Computed values

Q: What does HSE06@PBE give for a (100) slab of ordered Ge0.25Si0.75 [P2/m, no. 10] (12.8 Å film, hydrogen-capped)?
A: The electron affinity χ is 3.53 eV.

Q: What does HSEsol give for a sheet of 4H-SnS2 (3 layers)?
A: The electron affinity χ is 5.22 eV.
In experiments on SnS2 (P-3m1), the electron affinity is 4.16 eV (single crystal, 300 K, slight surface contamination, possible band bending, XPS and IPES).

Q: What does optB88-vdW give for a (100) slab of stishovite (SiO2) [P4_2/mnm, no. 136] (8.5 Å film)?
A: The electron affinity χ is 4.48 eV.
In the lab, SiO2 (amorphous) shows an electron affinity of 0.9 eV (298 K).

Q: What does DFT-PBEsol give for a (001) slab of orthorhombic CaBr2 (10.8 Å film)?
A: The electron affinity χ is 2.08 eV.

Task: estimate the PW91 result for a (11-20) slab of wurtzite CdS [P6_3mc, no. 186] (8.4 Å film).
Answer: electron affinity χ 4.25 eV
Experiment gives CdS (P63mc) an electron affinity of 4.5 eV.

Q: What does DFT (LDA) give for a sheet of alpha-GeSe [Pnma] (1 layer)?
A: The electron affinity χ is 3.56 eV.
Measurements on GeSe (Pnma) find an electron affinity of 4.27 eV (ionisation energy less the band gap).

Q: What does PBE+D3(BJ) give for a sheet of Bi2SSeTe [R3m, no. 160] (1 layer) (remark: doubtful)?
A: The electron affinity χ is 4.90 eV.

Task: estimate the DFT-PBEsol result for a (010) slab of monoclinic HfO2 [P2_1/c, no. 14] (10.3 Å film).
Answer: electron affinity χ 1.74 eV
In experiments on HfO2 (phase not stated), the electron affinity is 2.5 eV.

Task: estimate the DFT-PBE result for a (100) slab of In2GaN3 [Cmc2_1, no. 36] (5.2 Å film).
Answer: electron affinity χ 4.67 eV

Task: estimate the PBE+D3(BJ) result for a sheet of In2O2ClBr [Pmm2] (2 layers) (remark: doubtful).
Answer: electron affinity χ 5.35 eV

Task: estimate the DFT-r2SCAN result for a (11-20) slab of InAlO3 [R3m, no. 160] (8.1 Å film).
Answer: electron affinity χ 4.60 eV

Q: What does HSE06@PBE give for a (100) slab of SrI2 [Pnma, no. 62] (18.9 Å film)?
A: The electron affinity χ is 2.14 eV.